Formula & Space group & Case & observed & Functional & Remark & Result \\
\hline
tetragonal Sr$_2$CoTcO$_6$ & I4/m & - & - & r2SCAN & not the ground state & lattice constant a 5.485 Å; lattice constant c 7.977 Å; density 5.923 g/cm³; mean distance to the nearest neighbour 2.063 Å; shortest distance between two atoms 1.904 Å \\
ScAg3As2O8 & C2/m & S substituting for O (site 1 of 3), 1 in 16 & - & PBEsol & - & substitution energy 2.5 eV \\
monoclinic Ba$_4$PtP(001) slab & C2/c & 9.5-Å-thick slab & - & HSE06 & - & density of states within about 0.2 eV of the Fermi level 0.704 states/eV per atom \\
trigonal FeCoAl & P3m1 & neutral Al-on-Co antisite defect (14-fold site), 36-atom simulation cell, with respect to the elemental phases & - & LDA & doubtful: it includes the strain energy of another functional's geometry & formation energy 0.1 eV \\
hexagonal silica & P6$_3$22 & Be incorporated on the Si sublattice, 1-in-12 replacement & - & HSE06 & - & net spin moment of the cell 2 μB \\
delta-Al$_3$Ni$_2$ & - & Bi incorporated on the Ni sublattice, 1-in-12 replacement & - & HSE12 & - & density of states within about 0.4 eV of the Fermi level 0.150 states/eV per atom \\
fluorite protactinium dioxide(311) slab & - & 8.1-Å-thick slab & - & optB86b-vdW & - & work function 3.2 eV \\
tetragonal Sr$_2$MnO$_3$F(100) slab & P4/nmm & 7.6-Å-thick slab & - & r2SCAN & not the ground state & net magnetic moment 0.6 μB per atom \\
monoclinic YAgS$_2$(100) slab & P2/m & 13.0-Å-thick slab & - & SevenNet-0 (machine-learned potential) & - & surface energy 0.3 J/m² \\
tetragonal KAuSe$_2$ & P4/mbm & - & volume 27.16 Å³/atom (diffraction) & PBEsol & - & volume 27 Å³ per atom \\
tetragonal STO & I4/mcm & As incorporated on the O sublattice (6-fold site), 1-in-24 replacement & - & r2SCAN+D3(BJ) & doubtful: it includes the strain energy of another functional's geometry & substitution energy 9.2 eV \\
rhombohedral zinc selenide & R3m & Al incorporated on the Zn sublattice (site 1 of 3), 1-in-12 replacement & - & r2SCAN & - & lattice constant a 4.025 Å; lattice constant c 29.65 Å; mean distance from the doped site to its 4 nearest neighbours 2.437 Å; change in volume per atom 1.605 % \\